Calculated properties

Calculations on monoclinic AgCaHgO4Sc (space group No. 10) with DFT (r2SCAN) yield a volume per atom of 15.2 Å^3/atom.
Calculations on orthorhombic scandium titanium nitride ScTi3N4 (space group No. 65) with DFT (r2SCAN) yield a volume per atom of 9.9 Å^3/atom.
Calculations on triclinic Ag31IO32S8Te8 (space group No. 1) with r2SCANh yield a volume per atom of 17.1 Å^3/atom.
Calculations on trigonal lithium copper zinc telluride LiCuZnTe2 (space group No. 156) with hybrid DFT (HSE06) yield a volume per atom of 23.3 Å^3/atom.
Calculations on hexagonal intermetallic Li2LaPt3 (space group No. 191) with DFT (r2SCAN) yield a volume per atom of 16.9 Å^3/atom.
Calculations on monoclinic thallium niobium oxide Tl2Nb4O11 (space group No. 12) with r2SCAN+rVV10 yield a volume per atom of 15.4 Å^3/atom.
Calculations on hexagonal NSiTi2 (space group No. 194) with DFT (r2SCAN) yield a volume per atom of 12.2 Å^3/atom.
Calculations on orthorhombic BrCdPZn (space group No. 24) with DFT (r2SCAN) yield a volume per atom of 26.4 Å^3/atom.
With r2SCAN+rVV10, we obtain for monoclinic CaCl8H32MnN16Zn2 (space group No. 10) a volume per atom of 9.7 Å^3/atom.
Calculations on triclinic praseodymium osmium bromide Pr6OsBr10 (space group No. 2) with r2SCAN+rVV10 yield a volume per atom of 34.4 Å^3/atom.
With r2SCAN0, we obtain for rutile GeO2 (space group No. 136) a volume per atom of 9.1 Å^3/atom. Experiment gives it a volume of 9.21 Å³/atom (diffraction).
With DFT (r2SCAN), we obtain for monoclinic F2GaH2N (space group No. 9) a volume per atom of 8.9 Å^3/atom.
With HSE06+D3, we obtain for YBiO4 (space group P4212) a volume per atom of 12.6 Å^3/atom.
With DFT (r2SCAN), we obtain for rhombohedral zirconium lead boride Zr5Pb2B8 (space group No. 166) a volume per atom of 13.5 Å^3/atom.
With DFT (r2SCAN), we obtain for LiZn5Ti12O30 (space group Amm2) a volume per atom of 11.4 Å^3/atom.
With DFT (r2SCAN), we obtain for hexagonal C8Ge2W2Zr7 (space group No. 194) a volume per atom of 13.5 Å^3/atom.